Calculated properties

thorium scandium arsenide ThSc3As4 in No. 221, neutral V_As (next to 4 Sc and 2 Th), 32-atom cell, from the pure elements by r²SCAN → E_form 3.72 eV
indium aluminum sulfide InAlS3 in No. 161 by HSE → theoretical largest energy gap near the Fermi level 2.406 eV, theoretical electronic gap between occupied and empty levels 2.406 eV
AlGaZnO4 in R3m by PBE0@PBE → theoretical Eg 4.77 eV
Mg2SnO4 in Pbam by GGA-PBE → theoretical Eg 2.74 eV
RbLuOS in R3m, (11-20) surface, 5.5 Å film by GGA-PBE → ionisation energy 4.20 eV
Ga6N5P in No. 156 by GFN1-xTB (tight binding) → bulk modulus 85 GPa
AlSb in F-43m, (110) surface, 4.4 Å film by SCAN → ionisation energy 5.36 eV; vs expt.: ionisation energy = 5.15 eV (single crystal, (110) face, photoelectric threshold)
SnSi2O6 in C2, In substituting for Sn, 1 in 4 by PET-OMat-S (machine-learned potential) → substitution energy E_sub 1.63 eV
strontium cobalt oxide Sr2Co2O5 in No. 123 by GGA-PBEsol → highest spin magnetic moment among all atomic sites 2.154 μB; vs expt.: SrCoO2.5 (Ima2): ordered moment = 3.12 μB (for Co, give or take 0.13, the larger of two, on the octahedral site, at 10 K, by neutron diffraction, on a powder)
intermetallic Ni2TaCo6Al3 in No. 25 by GGA-PBEsol → total magnetic moment per atom 0.37 μ_B/atom
IrRhNiAl3 in P4mm, (110) surface, 6.3 Å film by GGA-PBE → density of states within about 0.2 eV of the Fermi energy 0.453 states/eV per atom
InTe in P63/mmc, sheet, 1 layer by DFT-LDA → ionisation energy 5.69 eV